CaAu2GeS2Se2 [#5]
functional: MACE-MPA-0 (machine-learned potential)
lowest Γ-point phonon frequency excluding acoustic modes (imaginary reported as negative): 30.75 cm^-1

SrCdS2O8 [#148]
functional: DFT-r2SCAN
calculated band gap: 5.3 eV

K3F2Br [#71], +3% uniaxial strain parallel to [100]
functional: r²SCAN+rVV10
calculated band gap: 5.3 eV

SnF4 [I-43m]
functional: HSE06+D3
remark: doubtful: two programs disagree under rVV10
average volume per atom: 14 Å^3/atom
experiment: SnF4 (I4/mmm): volume 13.01 Å³/atom (diffraction)

Pd5Sn [#155]
functional: DFT-HSE06
lowest Γ-point phonon frequency excluding acoustic modes (imaginary reported as negative): 65.87 cm^-1

RbNaZnO2 [#12]
functional: DFT-PBEsol
formation energy from the elements: -1.3 eV atom⁻¹

CsAg2RhCl6 [#148]
functional: DFT-PBEsol
low-frequency dielectric constant: 6

NaAlS2 [#166]
functional: DFT-PBEsol
Debye temperature from elastic constants: 500.6 K

HfMoB2 [#38]
functional: optB88-vdW
average volume per atom: 11 Å^3/atom

Li2O [Fm-3m], +3% uniaxial strain along [001]
functional: PBEsol+D3(BJ)
strain energy: 4.575 meV/atom
uniaxial stress (tension positive): 6.201 GPa

SnSSe [P21/m]
functional: DFT-HSE06
calculated band gap: 1.5 eV
experiment: SnSSe (alloy, P-3m1): band gap 1.59 eV (nanostructure, diffuse reflectance)

CdPSe3 [#148]
functional: rVV10
formation energy from the elements: -0.3 eV atom⁻¹